Simulation summary

[revPBE] Fe2Sn (Cmmm): magnetic moment = 0.0 μB/atom
[WC] Ga4Se3S, atomically thin sheet (remark: doubtful): ionization potential = 5.8 eV
[HSE06@PBE] InAl2As3 (C222): computed smallest direct gap = 1.822 eV
[MACE-MPA-0+D3(BJ) (machine-learned potential)] HfO2 (Pca21): formation energy = -3.8 eV/atom [lab value: HfO2 (P21/c): formation enthalpy -1145 kJ/mol, or -3.955 eV/atom (298 K, Barin thermochemical tables)]
[r2SCAN] NiSe (P42/mmc): computed band gap = 0.0 eV
[r2SCAN] defect chalcopyrite CdAl2S4, +1.2% isotropic strain within the (110) plane: electron effective mass = 0.28 m_e
[r2SCANh] CdZnV2O7 (C2): computed smallest direct gap = 3.698 eV
[PBE] In2AlPAs2 (P3m1): formation energy = -0.3 eV/atom
[PBE+D3] CaSn2ZnO4 (I4mm): electron effective mass = 0.38 m_e
[PBE] La2ScFeO6 (P-6m2) (remark: not the ground state): computed band gap = 0.0 eV
[PBEsol] Tl2SiBrI5 (I4mm): lowest optical phonon at the zone centre (negative if imaginary) = -27.04 cm⁻¹
[PBE] spinel CdIn2O4 (Fd-3m): volume = 14 Å³/atom [lab value: volume 13.75 Å³/atom (diffraction)]